Formula & Space group & System & Theory & Result & measured \\
\hline
C14 Laves phase TiFe$_2$ & P6$_3$/mmc & - & DFT (LDA) & lattice constant a 4.587 Å; lattice constant c 7.553 Å; density 7.701 g/cm³; mean distance to the nearest neighbour 2.399 Å; shortest distance from Ti to its first shell of neighbours 2.684 Å; longest distance from Ti to its first shell of neighbours 2.827 Å & a = 4.796, c = 7.833 Å (diffraction) \\
Fe2CoNi & P2/m & - & DFT-PBE & lattice constant a 2.452 Å; lattice constant b 3.985 Å; lattice constant c 4.743 Å; density 8.343 g/cm³; mean distance to the nearest neighbour 2.438 Å; β of the conventional cell 99.97 ° & - \\
Nb$_2$WMo$_2$ & R$\bar{3}$m & (0001)-plane biaxial strain: -1% & DFT-r2SCAN & lattice constant a 4.495 Å; lattice constant c 14.10 Å; density 11.34 g/cm³; mean distance to the nearest neighbour 2.744 Å; shortest distance from Mo to its first shell of neighbours 2.732 Å; longest distance from Mo to its first shell of neighbours 2.837 Å & - \\
Sr$_2$ZrNbO$_6$ & I4/m & - & DFT-PBE & lattice constant a 5.764 Å; lattice constant c 8.286 Å; density 5.494 g/cm³; mean distance to the nearest neighbour 2.167 Å; shortest distance from O to its first shell of neighbours 2.034 Å; longest distance from O to its first shell of neighbours 2.109 Å & - \\
HfSnSiGeO$_8$ & Cm & - & DFT-PBE & lattice constant a 10.53 Å; lattice constant b 3.856 Å; lattice constant c 7.585 Å; density 6.075 g/cm³; mean distance to the nearest neighbour 1.880 Å; β of the conventional cell 111.1 ° & - \\
ZrTaNb2N4 & R-3m & at 4 GPa & DFT-PBEsol & lattice constant a 3.113 Å; lattice constant c 30.47 Å; density 10.02 g/cm³; mean distance to the nearest neighbour 2.183 Å; shortest distance from N to its first shell of neighbours 2.160 Å; longest distance from N to its first shell of neighbours 2.236 Å & - \\
KTiSe2 & R3m & -4.5% biaxial strain in the (0001) plane & DFT-PBEsol & lattice constant a 3.566 Å; lattice constant c 23.53 Å; density 4.708 g/cm³; mean distance to the nearest neighbour 2.707 Å; shortest distance from Se to its first shell of neighbours 2.565 Å; longest distance from Se to its first shell of neighbours 2.570 Å & - \\
Ce$_2$HfO$_6$ & Immm & +3% strain applied along the [100] axis & DFT-PBEsol & lattice constant a 3.857 Å; lattice constant b 5.258 Å; lattice constant c 10.97 Å; density 8.284 g/cm³; mean distance to the nearest neighbour 2.219 Å; shortest distance from O to its first shell of neighbours 2.164 Å & - \\
B$_4$NPAs$_2$ & Pmm2 & - & PBE+D3(BJ) & lattice constant a 3.126 Å; lattice constant b 6.914 Å; lattice constant c 5.461 Å; density 3.350 g/cm³; mean distance to the nearest neighbour 1.727 Å & - \\
Na3V6N11 & P4bm & at 12 GPa & DFT-PBEsol & lattice constant a 10.72 Å; lattice constant c 3.870 Å; density 3.948 g/cm³; mean distance to the nearest neighbour 1.896 Å; shortest distance from Na to its first shell of neighbours 2.501 Å; longest distance from Na to its first shell of neighbours 3.188 Å & - \\
TaCrMoC$_3$ & P3m1 & (0001)-plane biaxial strain: +1% & DFT-PBE & lattice constant a 3.124 Å; lattice constant c 7.282 Å; density 9.845 g/cm³; mean distance to the nearest neighbour 2.153 Å; shortest distance from Mo to its first shell of neighbours 2.190 Å; longest distance from Mo to its first shell of neighbours 2.205 Å & - \\
beta-WP$_2$ & - & (001)-plane biaxial strain: +2.4% & DFT-PBE & lattice constant a 3.265 Å; lattice constant b 11.48 Å; lattice constant c 4.924 Å; density 8.845 g/cm³; mean distance to the nearest neighbour 2.292 Å; shortest distance from W to its first shell of neighbours 2.515 Å & WP2 (beta, orthorhombic, Cmc21): a = 3.165, c = 4.973 Å (Cmc21 setting, on the paper's own axes); unstrained WP2 (MoP2 type, Cmc21): density 9.17 g/cm³ \\
ordered Cd$_{0.5}$Hg$_{0.5}$Se$_{0.25}$Te$_{0.75}$ & Pmm2 & - & DFT-PBE & lattice constant a 4.627 Å; lattice constant b 9.270 Å; lattice constant c 6.517 Å; density 6.461 g/cm³; mean distance to the nearest neighbour 2.793 Å & - \\
Zn2SnGeO6 & R3 & +1% uniaxial strain along [0001] & DFT (LDA) & lattice constant a 5.109 Å; lattice constant c 13.82 Å; density 6.667 g/cm³; mean distance to the nearest neighbour 1.937 Å; shortest distance from O to its first shell of neighbours 1.874 Å; longest distance from O to its first shell of neighbours 2.308 Å & - \\
EuNi$_2$As$_2$ & I4/mmm & - & DFT-PBE & lattice constant a 4.109 Å; lattice constant c 10.14 Å; density 8.132 g/cm³; mean distance to the nearest neighbour 2.539 Å; shortest distance from As to its first shell of neighbours 2.372 Å; longest distance from As to its first shell of neighbours 2.372 Å & a = 4.101, c = 10.047 Å (tetragonal ThCr2Si2 type, single crystal, 2 K, single-crystal neutron diffraction) \\
B$_2$NP & P3m1 & at 6 GPa & PBE+D3(BJ) & lattice constant a 2.663 Å; lattice constant c 17.68 Å; density 3.055 g/cm³; mean distance to the nearest neighbour 1.673 Å; shortest distance from B to its first shell of neighbours 1.523 Å; longest distance from B to its first shell of neighbours 1.887 Å & - \\
Sn$_2$Pb$_4$C$_3$Ge$_3$ & P3m1 & - & DFT-r2SCAN & lattice constant a 3.643 Å; lattice constant c 24.77 Å; density 7.700 g/cm³; mean distance to the nearest neighbour 2.503 Å & - \\
BaZrO$_2$Se & P4/mmm & at 2.5 GPa & DFT-PBEsol & lattice constant a 4.238 Å; lattice constant c 5.240 Å; density 5.991 g/cm³; mean distance to the nearest neighbour 2.395 Å; shortest distance from Se to its first shell of neighbours 2.620 Å; longest distance from Se to its first shell of neighbours 2.620 Å & - \\
LaIrGe$_3$ & I4mm & at 2 GPa & DFT-PBE & lattice constant a 4.446 Å; lattice constant c 10.11 Å; density 9.123 g/cm³; mean distance to the nearest neighbour 2.598 Å; shortest distance from Ir to its first shell of neighbours 2.409 Å; longest distance from Ir to its first shell of neighbours 2.464 Å & LaIrGe3 (I4mm) at ambient pressure: a = 4.434 Å (single crystal, 300 K, single-crystal X-ray diffraction) \\
Ge$_5$C$_3$ & Cm & - & DFT-PBEsol & lattice constant a 10.92 Å; lattice constant b 3.364 Å; lattice constant c 6.320 Å; density 5.760 g/cm³; mean distance to the nearest neighbour 1.902 Å; β of the conventional cell 97.38 ° & - \\
ordered Hg$_{0.5}$Zn$_{0.5}$S$_{0.5}$Te$_{0.5}$ & P3m1 & - & DFT-PBEsol & lattice constant a 4.163 Å; lattice constant c 7.059 Å; density 6.671 g/cm³; mean distance to the nearest neighbour 2.520 Å; shortest distance from Te to its first shell of neighbours 2.629 Å; longest distance from Te to its first shell of neighbours 2.753 Å & - \\
FeRu & P4/nmm & - & DFT-PBEsol & lattice constant a 2.697 Å; lattice constant c 13.32 Å; density 10.76 g/cm³; mean distance to the nearest neighbour 2.494 Å; shortest distance from Fe to its first shell of neighbours 2.400 Å; longest distance from Fe to its first shell of neighbours 3.114 Å & - \\
ordered Ge$_{0.5}$Sn$_{0.25}$Si$_{0.25}$O$_2$ & P1 & (001)-plane biaxial strain: -0.75% & DFT-PBEsol & lattice constant a 5.136 Å; lattice constant b 5.178 Å; lattice constant c 8.774 Å; density 3.432 g/cm³; mean distance to the nearest neighbour 1.716 Å; shortest distance from Sn to its first shell of neighbours 1.934 Å & - \\
Os & P6$_3$/mmc & (11$\bar{2}$0)-plane biaxial strain: +2% & DFT-PBE & lattice constant a 2.788 Å; lattice constant c 4.435 Å; density 21.50 g/cm³; mean distance to the nearest neighbour 2.725 Å; shortest distance from Os to its first shell of neighbours 2.725 Å; longest distance from Os to its first shell of neighbours 2.788 Å & unstrained Os (hcp, P63/mmc): a = 2.74, c = 4.32 Å (298 K), density 22.5 g/cm³ (293 K) \\